Computed values

formula, space group, case, functional, remark, result, measured
rhombohedral GaLaO₃, #167, -, HSE06, -, computed width of the largest electronic gap close to EF 5.570 eV; computed occupied-unoccupied gap 5.570 eV, GaLaO3 (Pnma): band gap 4.4 eV
Mo₂S₇Sn₂Te, #8, "W_{Mo}, sublattice concentration 1/6", r2SCAN+D3(BJ), -, N(E) within ~0.4 eV of EF 0.368 states/eV per atom, -
AsBa₂Bi₅, #8, -, HSE06, -, computed band-gap energy 0.00 eV, -
Cu₂Y₃Zn₄, -, "film with its surfaces parallel to the (001) planes, about 8 Å thick, orientation given in the ordered crystal's axes, with scandium in place of the outermost yttrium", HSE12s, -, computed band-gap energy 0.00 eV, -
AgCd₂GaSe₄, #6, -, vdW-DF3-opt1, -, computed occupied-unoccupied gap 0.000 eV, -
In2BiSbO8, Immm, -, SevenNet-0 (machine-learned potential), -, formation enthalpy -1.33 eV/atom, -
C₄Hf₅N, #12, "neutral N_{C} (site 2 of 2), 30 atoms per supercell", r2SCAN, -, N(E) within ~0.4 eV of EF 0.165 states/eV per atom, -
CdZn5SSe5, Cm, "neutral Zn vacancy (site 5 of 5), 36-atom cell", LDA, -, total spin moment per cell 0.002 μ_B; maximum spin magnetic moment on a single atom 0.000 μ_B, -
Au₃CuIn₂Sn₃, #156, "(11-20) surface, 9.2 Å thick film", HSE06, doubtful, N(E) within ~0.2 eV of EF 0.277 states/eV per atom, -
AlMo₂W, #225, "neutral V_{Al}, supercell size: 32 atoms, reference: pure elements", SevenNet-l3i5 (machine-learned potential), -, formation enthalpy 3.04 eV, -
Bi₅SbSe₃Te₆, -, "neutral Se_{Te} (site 4 of 6) in a sheet, supercell size: 30 atoms, reference: pure elements", r2SCAN+rVV10, doubtful: it includes the strain energy of another functional's geometry, formation enthalpy -0.18 eV, -
Pt2S3Se, Cm, "sheet, 2 layers", HSE06+D3, doubtful, E_vac − E_VBM 6.45 eV, -
AgS₈V₄, #119, "(001) surface, 4.8 Å thick film", PBEsol, -, N(E) within ~0.2 eV of EF 0.662 states/eV per atom; spin polarisation in the vicinity of the Fermi level 95.10 %; maximum spin magnetic moment on a single atom 1.139 μ_B, -
Al₂Ni, -, "film with its surfaces parallel to the (100) planes, slab thickness ca. 13 Å, Miller indices {111} in the underlying cubic lattice, Si substitution at the outermost Al positions", r2SCAN, -, electron work function 4.78 eV, -
CoPt₃, #221, -, WC, -, N(E) within ~0.4 eV of EF 1.354 states/eV per atom; spin polarisation in the vicinity of the Fermi level -43.62 %; maximum spin magnetic moment on a single atom 1.931 μ_B, "ordered moment 1.64 μB (for Co, polarized neutron diffraction)"
BaIrZnIn, R3m, "Cu substituting for Zn, 1 in 8", N12, -, N(E) within ~0.4 eV of EF 0.589 states/eV per atom, -
Ti4Rh4AsP3, P-43m, -, HSE06, -, volume 15.7 Å³ per atom, -
Bi₂TiZr₆, #189, -, PBEsol+DMFT, -, largest screened d-shell local moment in the paramagnetic phase 0.120 μ_B; largest instantaneous d-shell moment m_inst 1.645 μ_B, -
NaSSeY, #160, "(11-20) surface, 8.0 Å thick film", r2SCAN+D3(BJ)-ATM, -, E_vac − E_VBM 5.14 eV, -
YAuSi, P-6m2, "(11-20) surface, 8.5 Å film", LDA, -, computed band-gap energy 0.00 eV, -
Cs₂SiZn, #63, "Ag_{Zn}, sublattice concentration 1/8", PBEsol, -, computed width of the largest electronic gap close to EF 0.487 eV; computed occupied-unoccupied gap 0.000 eV, -
AlO₃Si, #162, "(10-10) surface, 8.2 Å thick film", PBEsol, -, CBM depth below vacuum 2.26 eV, -
AlCuF₆, #148, -, LDA+U, -, net magnetization 0.25 μB/atom, -
rock-salt ScSe, #225, "Co_{Sc}, sublattice concentration 1/16", r2SCAN+rVV10, doubtful, substitution energy 1.90 eV, -
Al₄Pd₉Pt, #1, two dopants in close proximity, r2SCAN+D3(BJ), doubtful: it includes the strain energy of another functional's geometry, E_int of the pair (< 0 for attraction) 0.164 eV, -
Sc2InN3, Pmmn, "(010) surface, 6.8 Å film", WC, -, CBM depth below vacuum 2.72 eV, -
In₂Pt₉Zn, #123, "neutral V_{Pt} (site 1 of 4), 24 atoms per supercell", PBEsol, -, N(E) within ~0.4 eV of EF 0.770 states/eV per atom, -
CuPt₁₄Ta, #123, "Al_{Pt} (site 5 of 5), 7.14% Al-doped", r2SCAN, -, unit cell dimension a 5.516 Å; c-axis length 7.942 Å; avg. dopant–NN distance (12 neighbors) 2.758 Å; volume change per atom -0.521 %, -
Ag₁₄PdPt, #38, -, PBEsol, -, N(E) within ~0.4 eV of EF 0.316 states/eV per atom, -
Nb₂Pd₉Pt, #123, "Au_{Pd} (site 3 of 4), sublattice concentration 1/18", MS0, -, N(E) within ~0.4 eV of EF 0.529 states/eV per atom, -
CuFe₅Ni₆, #65, -, PBEsol, without LO-TO splitting, maximum zone-center phonon frequency (no LO-TO splitting) 293 cm^-1, -
Zr4Ru, I4/m, -, PET-OMAD-S (machine-learned potential), without LO-TO splitting, maximum zone-center phonon frequency (no LO-TO splitting) 207 cm^-1, -